Calculated properties

ordered Cd₀.₅Hg₀.₅Te [P3m1], (112̄0) surface, 9.2 Å slab
functional: DFT-r2SCAN
remark: doubtful: it includes the strain energy of another functional's geometry
surface energy: 0.17 J/m2

ordered Mg₀.₅Hg₀.₅Te [R3m], (112̄0) surface, 9.2 Å slab
functional: DFT-r2SCAN
surface energy: 0.26 J/m2

Mg2Cd2Se3Te [P3m1]
functional: r²SCAN+D3(BJ)
remark: doubtful: it includes the strain energy of another functional's geometry
formation energy: -0.98 eV/atom

Al2PSb [P3m1]
functional: PET-MAD-S 1.6 (machine-learned potential)
bulk modulus: 63 GPa

ordered Hf₀.₅Ti₀.₅O₂ [P2/c], (001) surface, 5.1 Å slab
functional: DFT-PBE
mean distance to the nearest neighbour: 1.922 Å
distance between the film's outermost nuclei: 3.585 Å
shortest distance between two atoms: 1.814 Å

In5P2Sb3 [Imm2], (100) surface, 6.6 Å film
functional: DFT (LDA)
ionization energy: 5.02 eV

PtAuZn₂Ge₂ [R3m], Ge-site Ga (next to 1 Au, 3 Pt and 6 Zn), 1 out of 8
functional: DFT-PBE
remark: doubtful: it includes the strain energy of another functional's geometry
substitution energy: -0.30 eV

rocksalt niobium(IV) carbide, neutral N in an interstitial position, supercell of 54 atoms, under carbon-rich conditions
functional: optB88-vdW
remark: doubtful: it includes the strain energy of another functional's geometry
formation energy: 3.65 eV

NbSe2 [P63/mmc], sheet, 5 layers
functional: DFT (LDA)
work function: 5.87 eV
lab value: NbSe2 (P63/mmc): work function = 5.9 eV

Y₃Sc₂InN₆ [Cm]
functional: TPSS
remark: doubtful: it includes the strain energy of another functional's geometry
formation energy: -1.51 eV/atom

HfGeO4 [Cmmm], (100) surface, 13.2 Å film
functional: PW91
remark: doubtful: it includes the strain energy of another functional's geometry
surface energy: 0.79 J/m2

orthorhombic germanium(II) sulfide [Pnma], atomically thin sheet, layer number N = 1
functional: optB86b-vdW
ionization energy: 5.15 eV
lab value: GeS (orthorhombic layered, Pnma): ionisation energy = 5.74 eV (XPS)